Calculated properties

With r2SCAN, we obtain for Sc3CuSiS7 in P6_3, hexagonal an enthalpy of formation of -1.5 eV atom⁻¹.
With PBEsol, we obtain for Pd2InAl in Fm-3m an enthalpy of formation of -0.7 eV atom⁻¹.
With r2SCAN, we obtain for TiLi4Ge3B4O16 in P2, monoclinic an enthalpy of formation of -2.4 eV atom⁻¹.
With r2SCAN, we obtain for intermetallic CsLuHg4 in P6/mmm, hexagonal an enthalpy of formation of -0.3 eV atom⁻¹.
With r2SCAN, we obtain for intermetallic MgAg3 in Imma, orthorhombic an enthalpy of formation of -0.1 eV atom⁻¹.
Calculations on intermetallic Rb6TlPb8 in R-3, rhombohedral with r2SCAN yield an enthalpy of formation of -0.3 eV atom⁻¹.
With r2SCAN, we obtain for intermetallic LiLuHg2 in Fm-3m, cubic an enthalpy of formation of -0.4 eV atom⁻¹.
Calculations on LaBiNb2O8 (lanthanum bismuth niobium oxide) in P2, monoclinic with r2SCAN yield an enthalpy of formation of -2.9 eV atom⁻¹.
With r²SCAN+rVV10, we obtain for Y2BiI2 (yttrium bismuth iodide) in P-3m1, trigonal an enthalpy of formation of -1.4 eV atom⁻¹.
With HSE06+D3, we obtain for HgZnCl4 (mercury zinc chloride) in P-42c, tetragonal an enthalpy of formation of -1.0 eV atom⁻¹.
Calculations on intermetallic Rh4PbBi in P-6m2, hexagonal with r2SCAN yield an enthalpy of formation of 0.0 eV atom⁻¹.
With PBEsol, we obtain for NaPd4InSi in P4/mmm an enthalpy of formation of -0.5 eV atom⁻¹.
With r2SCAN, we obtain for YCrB4-type AlTmB4 an enthalpy of formation of -0.6 eV atom⁻¹.
With HSE06+D3, we obtain for SbSCl (antimony sulfochloride) in Pnma, orthorhombic an enthalpy of formation of -0.6 eV atom⁻¹.
With r²SCAN+rVV10, we obtain for LiSnBr3 (lithium tin bromide) in R3c, rhombohedral an enthalpy of formation of -1.2 eV atom⁻¹.
Calculations on Na2PdCuH6 (sodium palladium copper hydride) in Fm-3m, cubic with r2SCAN yield an enthalpy of formation of -0.2 eV atom⁻¹.
With r2SCAN, we obtain for intermetallic Sr2Cu2Ga in C2/c, monoclinic an enthalpy of formation of -0.2 eV atom⁻¹.
With r2SCAN, we obtain for wolframite-type GaTaO4 in P2/c an enthalpy of formation of -2.7 eV atom⁻¹.
Calculations on NH4CuCl2 in I-4, tetragonal with r²SCAN+D4 yield an enthalpy of formation of -0.7 eV atom⁻¹.
Calculations on trisodium oxybromide antiperovskite with r²SCAN+rVV10 yield an enthalpy of formation of -1.6 eV atom⁻¹.
With r2SCAN, we obtain for intermetallic Ra2PtAu in Amm2, orthorhombic an enthalpy of formation of -0.7 eV atom⁻¹.
Calculations on Cu2ScIrS4 (copper scandium iridium sulfide) in Pm, monoclinic with r2SCAN yield an enthalpy of formation of -0.8 eV atom⁻¹.
Calculations on Li2PbO2 (lithium lead oxide) in Fdd2, orthorhombic with HSE06 yield an enthalpy of formation of -1.4 eV atom⁻¹.
Calculations on ZrTiO4 (zirconium titanate) in P2/c, monoclinic with r2SCAN yield an enthalpy of formation of -3.5 eV atom⁻¹. Experiment gives ZrTiO4 (alloy, Pbcn) a formation enthalpy of -2024 kJ/mol (298 K, oxide-melt solution calorimetry).
With optB86b-vdW, we obtain for Ta2Te3 (tantalum telluride) in C2/m, monoclinic an enthalpy of formation of -0.3 eV atom⁻¹.
Calculations on intermetallic LiBaSn3 in Pnma, orthorhombic with r2SCAN yield an enthalpy of formation of -0.5 eV atom⁻¹.
Calculations on intermetallic LiCaAl4 in R-3m, rhombohedral with r2SCAN yield an enthalpy of formation of -0.2 eV atom⁻¹.
With r2SCAN, we obtain for intermetallic CaLaMg2 in P4/mmm, tetragonal an enthalpy of formation of -0.1 eV atom⁻¹.
With r²SCAN+rVV10, we obtain for RbSnBr3 (rubidium tin bromide) in Pmc2_1, orthorhombic an enthalpy of formation of -1.3 eV atom⁻¹.
Calculations on BiTeI (bismuth telluroiodide) in P3m1, trigonal with vdW-DF3-opt2 yield an enthalpy of formation of -0.3 eV atom⁻¹. Experimentally, it has a formation enthalpy of -82.58 kJ/mol, or -0.2853 eV/atom (298 K, EMF data of Aliev and Babanly 2008).
Calculations on Co4LaSi3P9 in R3, rhombohedral with r2SCAN yield an enthalpy of formation of -0.6 eV atom⁻¹.
Calculations on Ca4InSb (calcium indium antimonide) in Pmn2_1, orthorhombic with r2SCAN yield an enthalpy of formation of -0.8 eV atom⁻¹.